First-principles data

* chromium disilicide [P6₄22, #181], +2.4% axial strain along [0001] at fixed cross-section: optB88-vdW hole mass (harmonic mean over directions) 1.178 m_e; vs observed: unstrained CrSi2 (C40, P6222): hole mass = 5 m_e (density-of-states, approximate)
* SnSi₄C₅ [R3m, #160], (0001) plane strained biaxially by +3%: LAK hole mass (harmonic mean over directions) 0.644 m_e, energy relative to the unstrained cell 30.55 meV/atom, mean in-plane stress, positive in tension 13.48 GPa
* Zn4SSe2Te [Pmm2], -1% uniaxial strain along [100]: GLLB-SC (remark: doubtful) hole mass (harmonic mean over directions) 0.299 m_e
* TaCuO₃ [R3̄c, #167]: vdW-DF2 (remark: doubtful) hole mass (harmonic mean over directions) 2.691 m_e
* Zn₃CdTe₄ [Cm, #8], under 12 GPa pressure: PBE+D3(BJ) hole mass (harmonic mean over directions) 0.215 m_e
* La2O2Se [P-3m1], -0.5% biaxial strain in the (10-10) plane: DFT (PBEsol) hole mass (harmonic mean over directions) 0.970 m_e, energy relative to the unstrained cell 0.589 meV/atom, mean in-plane stress, positive in tension -0.850 GPa
* T2-Al₂MgC₂ [P3̄m1, #164], (0001) plane strained biaxially by +2.4%: DFT (PBE) hole mass (harmonic mean over directions) 0.632 m_e, energy relative to the unstrained cell 15.57 meV/atom, mean in-plane stress, positive in tension 8.394 GPa
* In2Ga2P3As [Pmm2], -2% uniaxial strain along [100]: DFT (LDA) hole mass (harmonic mean over directions) 0.105 m_e, energy relative to the unstrained cell 3.203 meV/atom, uniaxial stress, positive in tension -2.270 GPa
* AgLiCs₂Cl₄ [P4mm, #99]: DFT (PBEsol) hole mass (harmonic mean over directions) 1.624 m_e
* VTaO₅ [Pm, #6], in the unit cell of TaNbO₅: DFT (PBE) hole mass (harmonic mean over directions) 2.716 m_e
* Sn3SiO8 [Immm], +1.5% biaxial strain in the (001) plane: DFT (PBE) hole mass (harmonic mean over directions) 1.531 m_e, energy relative to the unstrained cell 7.292 meV/atom, mean in-plane stress, positive in tension 6.432 GPa
* ZrSiC₂ [P6₃mc, #186], -3% (0001) biaxial strain, out-of-plane dimension fixed: optB88-vdW hole mass (harmonic mean over directions) 0.589 m_e, energy relative to the unstrained cell 29.47 meV/atom, mean in-plane stress, positive in tension -12.31 GPa
* NbTaO₅ [Pm, #6], +2% axial strain along [001] at fixed cross-section: DFT (PBEsol) (remark: doubtful) hole mass (harmonic mean over directions) 2.186 m_e
* MgCd₃Se₃Te [P3m1, #156]: DFT (PBE) hole mass (harmonic mean over directions) 0.308 m_e
* kesterite-type SnCu₂MgS₄, -0.75% axial strain in the [001] direction: PBE+D3(BJ) hole mass (harmonic mean over directions) 0.338 m_e
* GaInN₂ [Cm, #8], -0.5% axial strain in the [010] direction: GLLB-SC hole mass (harmonic mean over directions) 0.313 m_e
* Al₂GaInO₆ [P3̄m1, #164]: DFT (PBEsol) hole mass (harmonic mean over directions) 1.440 m_e
* Sn₂Hf₄SiGeO₁₆ [Pmmm, #47], -1% axial strain in the [010] direction: DFT (PBE) hole mass (harmonic mean over directions) 1.739 m_e, energy relative to the unstrained cell 1.256 meV/atom, uniaxial stress, positive in tension -3.224 GPa
* mercury(II) sulfate [F4̄3m, #216]: PBE+SOC (remark: doubtful) hole mass (harmonic mean over directions) 8.890 m_e
* ZnCd₃Se₄ [P3m1, #156], (0001) plane strained biaxially by -2.25%: PBE+D3(BJ) hole mass (harmonic mean over directions) 0.199 m_e
* ZrHfS₄, atomically thin sheet, biaxially strained in plane by +6%: DFT (PBEsol) (remark: doubtful) hole mass (harmonic mean over directions) 1.076 m_e
* InAlN₂ [Cm, #8], (001) plane strained biaxially by -0.75%: DFT (PBEsol) hole mass (harmonic mean over directions) 0.390 m_e, energy relative to the unstrained cell 1.254 meV/atom, mean in-plane stress, positive in tension -2.123 GPa
* In₃BP₂As₂ [Pmm2, #25]: DFT (r2SCAN) hole mass (harmonic mean over directions) 0.084 m_e
* Bi₂Mg₂Ca [P3̄m1, #164], +1.5% axial strain in the [0001] direction: DFT (PBEsol) hole mass (harmonic mean over directions) 0.119 m_e, energy relative to the unstrained cell 0.975 meV/atom, uniaxial stress, positive in tension 0.791 GPa; vs observed: unstrained Bi2Mg2Ca (P-3m1): hole mass = 0.46 m_e (single crystal, density-of-states mass from room-temperature Seebeck and Hall data)
* CuNaO [I4/mmm, #139]: RPBE hole mass (harmonic mean over directions) 3.500 m_e
* InGa3O6 [R3], -0.75% uniaxial strain along [0001]: DFT (PBEsol) (remark: doubtful) hole mass (harmonic mean over directions) 1.553 m_e
* lithium tellurite [Cc, #9], (100) plane strained biaxially by +0.5%: DFT (PBE) (remark: doubtful) hole mass (harmonic mean over directions) 2.377 m_e
* HfZr2S3Se3 [P3m1]: r2SCAN+rVV10 hole mass (harmonic mean over directions) 0.327 m_e
* K2TaNbO6 [R3m], -0.75% biaxial strain in the (0001) plane: DFT (PBE) (remark: doubtful) hole mass (harmonic mean over directions) 1.453 m_e
* Ta₂LiRbO₆ [Amm2, #38], (001) plane strained biaxially by -3%: DFT (PBE) (remark: doubtful) hole mass (harmonic mean over directions) 1.647 m_e
* defect chalcopyrite cadmium selenogallate [I4̄, #82], (001) plane strained biaxially by -1.5%: PBEsol+D3 hole mass (harmonic mean over directions) 0.282 m_e
* TiSnPb₂O₆ [P4/mmm, #123]: r2SCAN+rVV10 (remark: doubtful: the differences between the cells may be largely numerical noise or rounding) hole mass (harmonic mean over directions) 0.526 m_e